When MgPd3Cu2 (space group P-3m1) (+4.5% biaxial strain in the (10-10) plane) is calculated with PBEsol, the atomic volume is 14.3 Å^3/atom. When rhombohedral Cl6Cu2Mo (space group R-3) (-0.75% equibiaxial strain in (0001)) is calculated with rev-vdW-DF2, the atomic volume is 21.3 Å^3/atom. We ran r²SCAN on Ni6Cu5Al (space group Immm) and found that its atomic volume is 11.0 Å^3/atom. We ran r²SCAN on In2Te (space group Cmcm) (at 4 GPa) and found that its atomic volume is 27.8 Å^3/atom. When rhombohedral CS14 (space group R-3m) is calculated with r2SCAN+D3(BJ), the atomic volume is 25.4 Å^3/atom. Experiment gives it a volume of 25.30 Å³/atom (diffraction). When CuSiPS (space group R3m) is calculated with HSE06, the atomic volume is 17.8 Å^3/atom. We ran r²SCAN on tetragonal Ba2CaRuSe6 (space group I4/m) and found that its atomic volume is 27.7 Å^3/atom. We ran PET-MAD-S 1.6+D3(BJ) (machine-learned potential) on rhombohedral BeHg3S2Se2 (space group R3m) and found that its atomic volume is 24.2 Å^3/atom. When cubic Hf3MgN (space group Pm-3m) is calculated with PET-OMat-S (machine-learned potential), the atomic volume is 17.8 Å^3/atom. When hexagonal AuGd3In3Pt2 (space group P-62m) is calculated with HSE06, the atomic volume is 22.5 Å^3/atom. When Ga3AlP2As2 (space group Fmm2) is calculated with r²SCAN, the atomic volume is 21.5 Å^3/atom. We ran SevenNet-0 (machine-learned potential) on monoclinic Cu3Pd8 (space group C2/m) and found that its atomic volume is 14.6 Å^3/atom.